h-boron nitride [P6_3/mmc], at a pressure of 6 GPa by DFT-LDA → V/N 7.7 Å³/atom; vs lab value: BN (P63/mmc) at ambient pressure: volume 9.04 Å³/atom (diffraction)
zinc-blende gallium(III) arsenide, -0.8% [110] uniaxial strain by SevenNet-0 (machine-learned potential) → V/N 23.7 Å³/atom; vs lab value: unstrained GaAs (F-43m): volume 22.59 Å³/atom (diffraction)
Al2SeS [Pmn2_1], -1.6% [100] uniaxial strain by DFT (PBE) → V/N 25.1 Å³/atom
PbGe3O8 [Cmmm] by DFT (PBEsol) → V/N 10.5 Å³/atom
Mn6HfGe6 [P6/mmm] by DFT (PBE) → V/N 14.1 Å³/atom
WMo [Cmmm], +2% biaxial strain in the (010) plane by DFT (PBE) → V/N 16.3 Å³/atom
Co4WTi [F-43m] by PET-OMat-S (machine-learned potential) → V/N 12.1 Å³/atom
Sn7Ir5 [I4mm] by PET-MAD-S 1.6 (machine-learned potential) → V/N 20.0 Å³/atom
RuMo [P4/mmm] by DFT (PBE) → V/N 14.8 Å³/atom
W3Ge2Si4 [Cm] by DFT (PBE) → V/N 14.3 Å³/atom
ReSnSe4 [P-3m1] by PBE+D3(BJ) → V/N 22.2 Å³/atom
PtTe2 [P-3m1] by rev-vdW-DF2 → V/N 25.9 Å³/atom; vs lab value: volume 24.43 Å³/atom (diffraction)